First-principles data

Sb6Se2Te7 [C2/m] by rev-vdW-DF2 → formation enthalpy -0.15 eV per atom
Al7GaAs4Sb4 [Cm] by DFT-PBE (remark: doubtful: it includes the strain energy of another functional's geometry) → formation enthalpy -0.28 eV per atom
LiNa3Cs4Si2O8 [P1] by DFT-PBE → formation enthalpy -2.04 eV per atom
orthorhombic strontium hafnate [Pnma] by DFT-PBEsol → formation enthalpy -3.47 eV per atom [measured: formation enthalpy -1784 kJ/mol (298 K, Kubaschewski's thermochemical tables)]
TaLuS2Se2 [Pm] by DFT (LDA) (remark: doubtful: it includes the strain energy of another functional's geometry) → formation enthalpy -1.28 eV per atom
AlScBr2Cl4 [P-1] by MS2 (remark: doubtful: it includes the strain energy of another functional's geometry) → formation enthalpy -1.74 eV per atom
Ga2AgLiTe4 [I-4] by PET-MAD-S 1.6+D3(BJ) (machine-learned potential) → formation enthalpy -0.54 eV per atom
rock-salt HfN [Fm-3m] by DFT (LDA) → formation enthalpy -2.41 eV per atom [measured: formation enthalpy -369.4 kJ/mol (NaCl type)]
Ti2Ag [I4/mmm] by DFT-PBE (remark: doubtful: it includes the strain energy of another functional's geometry) → formation enthalpy -0.02 eV per atom [measured: formation enthalpy -6.901 kJ/mol (powder, direct synthesis calorimetry)]
GaSb [I-4m2] by DFT-PBEsol → formation enthalpy -0.01 eV per atom [measured: GaSb (zincblende, F-43m): formation enthalpy -44 kJ/mol (298 K)]
GeSi2N4 [P21/m] by SevenNet-0 (machine-learned potential) → formation enthalpy -0.80 eV per atom
CdMg3O4 [C2/m] by SevenNet-0 (machine-learned potential) → formation enthalpy -2.25 eV per atom
zircon-type calcium chromate by r²SCAN+rVV10 → formation enthalpy -2.56 eV per atom [measured: formation enthalpy -1379 kJ/mol, or -2.382 eV/atom (298.15 K)]
Al4Co3Ru [P4/mmm] by DFT-PBEsol → formation enthalpy -0.60 eV per atom
ZrTiO4 [P21/c] by SevenNet-0 (machine-learned potential) → formation enthalpy -3.18 eV per atom [measured: ZrTiO4 (Pbcn): formation enthalpy -2024.1 kJ/mol (298 K)]
NiRuSi4 [P4/mmm] by DFT-PBEsol → formation enthalpy -0.43 eV per atom